{"compound": "cubic BaTiO3", "space_group": "Pm-3m", "system": "+3% shear strain between [001] and [110]", "expt.": "unstrained BaTiO3 (P4mm): highest zone-centre phonon = 519 cm⁻¹ (polycrystal, Raman)", "method": "GGA-PBEsol", "remark": "without LO-TO splitting", "highest-frequency Γ mode without LO–TO splitting [cm-1]": 480}
{"compound": "tetragonal GdCoPb₅", "space_group": "P4/mmm", "method": "PET-OMat-S (machine-learned potential)", "remark": "without LO-TO splitting", "highest-frequency Γ mode without LO–TO splitting [cm-1]": 116}
{"compound": "delta-TiH2", "space_group": "Fm-3m", "system": "+1% uniaxial strain along [110]", "method": "GGA-PBEsol", "remark": "doubtful: the cells may differ in a second way, such as a distortion that only some of them made, so their differences needn't come from the stated change; without LO-TO splitting", "highest-frequency Γ mode without LO–TO splitting [cm-1]": 1363}
{"compound": "monoclinic S₂As₂O₉", "space_group": "P2₁/c", "system": "pressurized to 1 GPa", "method": "MACE-MPA-0+D3(BJ) (machine-learned potential)", "remark": "without LO-TO splitting", "highest-frequency Γ mode without LO–TO splitting [cm-1]": 1225}
{"compound": "rhombohedral KAg₂AsCl₆", "space_group": "R3̄", "method": "PET-MAD-S 1.6 (machine-learned potential)", "remark": "without LO-TO splitting", "highest-frequency Γ mode without LO–TO splitting [cm-1]": 254}
{"compound": "trigonal ZrMo₂Se₈", "space_group": "P3̄m1", "method": "rev-vdW-DF2", "remark": "without LO-TO splitting", "highest-frequency Γ mode without LO–TO splitting [cm-1]": 359}
{"compound": "hexagonal AgZrPd₂", "space_group": "P6₃/mmc", "method": "GGA-PBEsol", "remark": "without LO-TO splitting", "highest-frequency Γ mode without LO–TO splitting [cm-1]": 221}
{"compound": "tetragonal MnAlSn", "space_group": "P4/nmm", "method": "PET-OMat-S (machine-learned potential)", "remark": "without LO-TO splitting", "highest-frequency Γ mode without LO–TO splitting [cm-1]": 285}
{"compound": "orthorhombic C₁₄H₉I", "space_group": "Pnma", "system": "pressurized to 6 GPa", "method": "rVV10", "remark": "without LO-TO splitting", "highest-frequency Γ mode without LO–TO splitting [cm-1]": 3172}
{"compound": "C28H16S2", "space_group": "P21/c", "system": "at 4.5 GPa", "method": "PET-OMAD-S+D3(BJ) (machine-learned potential)", "remark": "without LO-TO splitting", "highest-frequency Γ mode without LO–TO splitting [cm-1]": 3189}
{"compound": "NaTlZn2P2", "space_group": "P-3m1", "method": "r²SCAN", "remark": "without LO-TO splitting", "highest-frequency Γ mode without LO–TO splitting [cm-1]": 354}
{"compound": "SrLa2PbO6", "space_group": "R-3", "method": "MACE-MPA-0 (machine-learned potential)", "remark": "without LO-TO splitting", "highest-frequency Γ mode without LO–TO splitting [cm-1]": 546}
{"compound": "rhombohedral Co₄NiVS₈", "space_group": "R3m", "method": "MACE-MPA-0 (machine-learned potential)", "remark": "without LO-TO splitting", "highest-frequency Γ mode without LO–TO splitting [cm-1]": 430}
{"compound": "rhombohedral Sc₂S₂Se", "space_group": "R3m", "method": "PET-OMAD-S+D3(BJ) (machine-learned potential)", "remark": "without LO-TO splitting", "highest-frequency Γ mode without LO–TO splitting [cm-1]": 355}
{"compound": "hexagonal SrAg₄Zn", "space_group": "P6̄m2", "method": "HISS", "remark": "without LO-TO splitting", "highest-frequency Γ mode without LO–TO splitting [cm-1]": 181}
{"compound": "tetragonal Mg₄ZrScFe₂Rh₈", "space_group": "I4/mmm", "method": "PET-OMat-S (machine-learned potential)", "remark": "without LO-TO splitting", "highest-frequency Γ mode without LO–TO splitting [cm-1]": 344}
{"compound": "RhPt5", "space_group": "P4/mmm", "method": "PET-OMat-S (machine-learned potential)", "remark": "without LO-TO splitting", "highest-frequency Γ mode without LO–TO splitting [cm-1]": 201}
{"compound": "tetragonal Nb₂MnFeIr₂Al₂", "space_group": "P4̄m2", "method": "r²SCAN", "remark": "without LO-TO splitting", "highest-frequency Γ mode without LO–TO splitting [cm-1]": 358}
{"compound": "SrTe3", "space_group": "P-421m", "method": "GGA-PBEsol", "remark": "without LO-TO splitting", "highest-frequency Γ mode without LO–TO splitting [cm-1]": 157}
{"compound": "tetragonal U₂Cu₂In", "space_group": "P4/mbm", "method": "GGA-PBEsol", "remark": "not the ground state; without LO-TO splitting", "highest-frequency Γ mode without LO–TO splitting [cm-1]": 215}
{"compound": "monoclinic C₂H₅N₇O₄", "space_group": "P2₁/c", "system": "pressurized to 0.5 GPa", "method": "r2SCAN+D3(BJ)", "remark": "without LO-TO splitting", "highest-frequency Γ mode without LO–TO splitting [cm-1]": 3427}
{"compound": "scheelite-type NaO₄I", "system": "+1% (001) biaxial strain, out-of-plane dimension fixed", "expt.": "unstrained NaO4I (I41/a): highest zone-centre phonon = 847.3 cm⁻¹ (powder, 293 K, Raman)", "method": "GGA-PBEsol", "remark": "without LO-TO splitting", "highest-frequency Γ mode without LO–TO splitting [cm-1]": 809}
{"compound": "orthorhombic Y₆Rh₂Al₅SnGe₄", "space_group": "Amm2", "method": "SevenNet-l3i5 (machine-learned potential)", "remark": "without LO-TO splitting", "highest-frequency Γ mode without LO–TO splitting [cm-1]": 324}
{"compound": "hexagonal BaInP", "space_group": "P6₃/mmc", "method": "PET-OMat-S (machine-learned potential)", "remark": "without LO-TO splitting", "highest-frequency Γ mode without LO–TO splitting [cm-1]": 210}
{"compound": "monoclinic La₂Hf₂O₇", "space_group": "P2₁", "system": "cell parameters taken from La₂Ti₂O₇", "expt.": "unstrained La2Hf2O7 (pyrochlore, Fd-3m): highest zone-centre phonon = 755 cm⁻¹ (powder, highest Raman-active mode, F2g, Raman spectroscopy)", "method": "r²SCAN", "remark": "without LO-TO splitting", "highest-frequency Γ mode without LO–TO splitting [cm-1]": 866}
{"compound": "SnMn2F6", "space_group": "P-31m", "method": "MACE-MPA-0 (machine-learned potential)", "remark": "without LO-TO splitting", "highest-frequency Γ mode without LO–TO splitting [cm-1]": 360}
{"compound": "cubic Ni₇Ag", "space_group": "Fm3̄m", "method": "EAM (force field)", "remark": "without LO-TO splitting", "highest-frequency Γ mode without LO–TO splitting [cm-1]": 311}
{"compound": "rhombohedral LaInSeTe", "space_group": "R3m", "method": "BLYP", "remark": "without LO-TO splitting", "highest-frequency Γ mode without LO–TO splitting [cm-1]": 136}
{"compound": "hexagonal Y₃PdNiCuGa₃", "space_group": "P6̄", "method": "SevenNet-0 (machine-learned potential)", "remark": "doubtful: it relaxed to a cell whose proportions differ from the given one's by over 8%; without LO-TO splitting", "highest-frequency Γ mode without LO–TO splitting [cm-1]": 173}
{"compound": "tetragonal Hf₈Cr", "space_group": "I4/mmm", "method": "PET-OMat-S (machine-learned potential)", "remark": "without LO-TO splitting", "highest-frequency Γ mode without LO–TO splitting [cm-1]": 180}
{"compound": "tetragonal Sc₂FeAl₄Si₂", "space_group": "I4/mmm", "method": "HSE", "remark": "without LO-TO splitting", "highest-frequency Γ mode without LO–TO splitting [cm-1]": 406}
{"compound": "orthorhombic MgSiO₃", "space_group": "Pbca", "system": "shear strain of +1.5% between the [010] and [001] directions", "expt.": "unstrained MgSiO3 (Pbca): highest zone-centre phonon = 1152 cm⁻¹ (60 K, polarised infrared reflectance)", "method": "GGA-PBEsol", "remark": "without LO-TO splitting", "highest-frequency Γ mode without LO–TO splitting [cm-1]": 1122}